face-centered cubic Ti by LDA => N(E) within ~0.2 eV of E$_{F}$ 1.583 states/eV per atom, average Fermi velocity 3.784 10⁵ m/s, E − E$_{hcp}$ 52.04 meV atom⁻¹
AlZrC$_{2}$ (R$\bar{3}$m, #166) by PET-OMat-S (machine-learned potential) => VRH shear modulus G 66.14 GPa, E$_{VRH}$ 176.6 GPa, stiffness matrix element C11 335.1 GPa, stiffness matrix element C12 105.4 GPa, stiffness matrix element C13 115.7 GPa, stiffness matrix element C33 267.1 GPa
Pd$_{2}$Cd$_{3}$ (P$\bar{3}$m1, #164) by LDA => average volume per atom 18.3 A^3/atom
B2NAs (P-4m2), +1% biaxial strain in the (001) plane by r²SCAN => E$_{strained}$ − E$_{unstrained}$ 2.493 meV atom⁻¹, direction-averaged in-plane stress σ$_{ip}$ (positive for tension) 4.351 GPa
TiB$_{2}$ (P6/mmm, #191), on the lattice of VB2 by PBEsol => mean nearest-neighbor separation 1.908 Å, average distance from the Ti site to its 12 nearest neighbors 2.280 Å
Cd$_{2}$ZnGe (F$\bar{4}$3m, #216) by PBEsol => average volume per atom 19.4 A^3/atom
SiC (P3m1), -0.75% biaxial strain in the (0001) plane by GW (G0W0@PBE) => computed direct band gap 3.019 eV; vs experiment: unstrained SiC (3C, F-43m): smallest direct gap = 5.8 eV (X5v-X1c critical point transition, assigned with band calculation, reflectivity)
AuIn2 (Fm-3m), at 1 GPa by PBE => computed energy gap 0.00 eV; vs experiment: AuIn2 (Fm-3m) at ambient pressure: band gap = 0 eV (a metal, no gap)
BeZnS$_{2}$ (P6$_{3}$mc, #186) by PET-OMat-S (machine-learned potential) => average volume per atom 17.3 A^3/atom
LaPt$_{2}$B$_{2}$C (I4/mmm, #139) by PBEsol => density 11.78 g/cm^3, mean nearest-neighbor separation 1.951 Å, lattice parameter a 3.853 Å, c 10.69 Å, average distance from the Pt site to its 4 nearest neighbors 2.262 Å; vs experiment: a = 3.868 Å
LiF by PBEsol => ν$_{VRH}$ 0.209, longitudinal acoustic velocity (polycrystalline average) 7.377 km/s, isotropic aggregate V$_{S}$ 4.474 km/s, Debye temperature from elastic constants 735.4 K; vs experiment: Poisson's ratio = 0.214, longitudinal speed of sound = 7.15 km/s (rock salt, polycrystal), transverse speed of sound = 4.301 km/s (rock salt, 295 K, adiabatic, Hill average from single-crystal constants, ultrasonic pulse), Debye temperature = 732 K (measured at about half the Debye temperature)
VNbCN (R3m, #160) by WC => N(E) within ~0.2 eV of E$_{F}$ 0.422 states/eV per atom, average Fermi velocity 4.670 10⁵ m/s